| formula | space group | case | measured | method | remark | result |
|---|---|---|---|---|---|---|
| Na2(NO2)(NO3) | C2 | (31-1) surface | - | r2SCAN | - | surface energy 0.28 J/m² |
| CuAlSi2P4 | I-4 | - | - | r2SCAN | - | shear modulus 62 GPa; Young's modulus 156 GPa |
| Ga24NbB7N32 | #1 | - | - | HSE06 | - | volume 10.5 Å³ per atom |
| ordered Hf0.25Zr0.75SnO3 | #1 | - | - | r2SCAN | - | volume 13.9 Å³ per atom |
| titanium dioxide | #139 | - | TiO2 (rutile, P42/mnm): shear modulus = 111.5 GPa (polycrystal, 298 K); TiO2 (tetragonal): Young's modulus = 287 GPa (polycrystal, 293 K) | r2SCAN | - | shear modulus 62 GPa; Young's modulus 168 GPa |
| ordered BeSiSb0.5As1.5 | #5 | - | - | r2SCAN | - | density 4.31 g/cm³; energy above competing phases 34 meV/atom; cohesive energy 3.69 eV/atom |
| NaCdIn3(P2S6)3 | R3 | - | - | r²SCAN+rVV10 | - | volume 22.6 Å³ per atom |
| K40Cu7PO16Se8 | #42 | - | - | r2SCAN | - | density 2.49 g/cm³; energy above competing phases 48 meV/atom; cohesive energy 3.07 eV/atom |
| ZnAl2As2Te | #36 | - | - | r2SCAN | - | formation energy -0.56 eV per atom |
| beta-gallium selenide | #194 | - | band gap = 2.0 eV | HSE06+D3 | - | calculated band gap 1.66 eV |
| Li2Ca2MgSn2Te6 | #160 | - | - | r²SCAN+rVV10 | - | calculated band gap 0.95 eV |
| Na3Li4Ag2As3 | #9 | - | - | r²SCAN+rVV10 | - | shear modulus 26 GPa; Young's modulus 65 GPa |
| Li3SrSiO3N | #2 | - | - | HSE06 | - | calculated band gap 4.83 eV |
| K7AsTeS(21-30) surface | #186 | - | - | r²SCAN+rVV10 | perhaps lowered by a distortion | surface energy 0.30 J/m² |
| RaMgCl4 | #88 | - | - | HSE06 | - | calculated least direct gap 6.51 eV; calculated band gap with spin-orbit coupling 6.49 eV |
| TiTa4N5 | P-62m | (11-23) surface | - | r2SCAN | - | surface energy 2.96 J/m² |
| GaZr4N3 | #194 | - | - | r2SCAN | - | volume 14.1 Å³ per atom |
| Th8C4O | #156 | - | - | r2SCAN | - | formation energy -0.71 eV per atom |
| YCu2ScTeSe3 | #6 | - | - | HSE06 | - | formation energy -1.30 eV per atom |
| K2TiSb2S6 | #147 | - | - | r²SCAN+rVV10 | - | bulk modulus 35 GPa |
| LaSb3S6 | #14 | - | - | r2SCAN | - | formation energy -0.85 eV per atom |
| CsMo14Bi4(0 0 1) surface | #123 | - | - | r2SCAN | - | work function 1.65 eV |
| Nb2PSe2(0001) surface | #194 | - | - | PBEsol | - | surface energy 0.08 J/m² |
| Hf2Sb2N | #164 | - | - | r2SCAN | - | shear modulus 25 GPa; Young's modulus 63 GPa |
| Mg2NiO3 | #12 | - | - | r²SCAN+U (on a learned potential's structures, which DFT didn't relax again where its forces were small, with any size correction from that potential's own relaxations) | - | migration barrier for O by vacancies along the easiest path 2.29 eV |
| ordered BeSn0.5Si0.5P2 | #82 | - | - | HSE06 | - | calculated band gap 1.62 eV |
| Mo16Ga7B16 | #25 | no spin | - | r2SCAN | - | formation energy -0.40 eV per atom |
| CaO | P63/mmc | - | CaO (Fm-3m): volume = 13.92 Å³/atom (298 K, diffraction) | r2SCAN | - | volume 13.8 Å³ per atom |
| Cs3In(O2)3(0001) surface | #155 | - | - | r2SCAN | - | surface energy 0.19 J/m² |
| LaI2Br(0 2 1) surface | #63 | - | - | r²SCAN+rVV10 | - | surface energy 0.09 J/m² |
| ZnBeSe2 | #26 | - | - | r2SCAN | - | bulk modulus 71 GPa |
| CuGaAlO3(OH) | #31 | - | - | the RPA on parting layers (on PBEsol's orbitals, with r²SCAN+D4's spacing and relaxation) | - | exfoliation energy by the RPA 72.5 meV/Å² |